Calculated properties

PW91 predicts that KZn2Ga2 [P4/nmm] has a density of states within about 0.2 eV of the Fermi energy of 0.458 states/eV per atom.
PET-MAD-S 1.6+D3(BJ) (machine-learned potential) predicts that BaZrSi3O9 [P-6c2] (-3% biaxial strain in the (0001) plane) has an energy relative to the unstrained structure of 13.48 meV atom⁻¹ and a mean in-plane stress (negative in compression) of -5.223 GPa.
DFT (PBE) predicts that trigonal Co₆Pd [P-3m1] (remark: doubtful: it includes the strain energy of another functional's geometry) has a formation energy from the elements of 0.08 eV atom⁻¹.
DFT-LDA predicts that orthorhombic Fe₂Pt₃Co₃ [Cmmm] (at 20 GPa) has a magnetic moment per atom of 1.34 μB per atom.
DFT (PBE) gives orthorhombic AsTaTe₄ [Cmmm] (at 2 GPa) a longest As–X distance (X = first-shell neighbor) of 2.879 angstrom and a volume strain εV of -3.763 %.
DFT (PBEsol) gives SnGeSi14 [P-42m] an a-axis length of 5.512 angstrom, a c-axis lattice parameter of 11.02 angstrom, a density of 2.900 g/cc and an average nearest-neighbour interatomic distance of 2.373 angstrom.
PBE+U predicts that orthorhombic RbGd₂Au₃Te₅ [Cmcm] has an a-axis length of 4.555 angstrom, a unit cell dimension b of 17.53 angstrom and a c-axis lattice parameter of 18.82 angstrom.
GW (G0W0 from PBE) predicts that ZrTiO4 [P-4m2] has a calculated direct band gap of 3.939 eV. Experimentally, ZrTiO4 (alloy, Pbcn) has a band gap of 3.65 eV (diffuse reflectance at room temperature).
r2SCAN meta-GGA gives Fe5Si3 [P63/mcm] (-2.4% biaxial strain in the (0001) plane) a magnetic moment per atom of 1.05 μB per atom. Experimentally, unstrained Fe5Si3 (D8_8 (Mn5Si3 type), P63/mcm) has a saturation moment per atom of 0.606 μB (0 K).
DFT (PBEsol) predicts that LaYGa2O6 [R32] (at 5 GPa) (remark: doubtful) has a harmonic average of the effective mass of holes over crystal directions of 1.655 m₀.
PET-OMAD-S+D3(BJ) (machine-learned potential) predicts that Bi2SbSe3 [P3m1] (+2% biaxial strain in the (0001) plane) has an energy relative to the unstrained structure of 3.019 meV atom⁻¹ and a mean in-plane stress (negative in compression) of 0.931 GPa.
DFT (PBE) predicts that ErCo4Ge2 [P42/mnm] has an a-axis length of 7.230 angstrom and a c-axis lattice parameter of 3.689 angstrom. In experiments on it, a = 7.217, c = 3.743 Å (ZrFe4Si2 type).
DFT-LDA gives monoclinic HfSiC₂ [Cm] (ε_biax = -2% in the (001) plane) an a-axis length of 26.31 angstrom, a unit cell dimension b of 3.137 angstrom, a c-axis lattice parameter of 5.605 angstrom, a density of 8.428 g/cc, an average nearest-neighbour interatomic distance of 1.951 angstrom and a shortest center-to-vertex distance in the Hf coordination polyhedron of 2.070 angstrom.
SevenNet-l3i5 (machine-learned potential) gives hexagonal EuNiPdAl₉ [P-6m2] a single-crystal elastic constant C44 of 27.51 GPa, a Voigt-Reuss-Hill Poisson ratio ν_VRH of 0.369, a longitudinal wave velocity of the polycrystalline aggregate of 5.226 km s⁻¹, an aggregate shear-wave velocity VS of 2.384 km s⁻¹ and a Debye temperature from elastic constants of 304.0 K.
SevenNet-l3i5 (machine-learned potential) gives cubic Ge₇C [P-43m] a lowest ω_opt(Γ) (< 0 if imaginary) of 68.53 1/cm.
PBEsol+D3 gives orthorhombic ordered Zn₀.₅Hg₀.₅Se₀.₅Te₀.₅ [Pmm2] a formation energy from the elements of -0.22 eV atom⁻¹.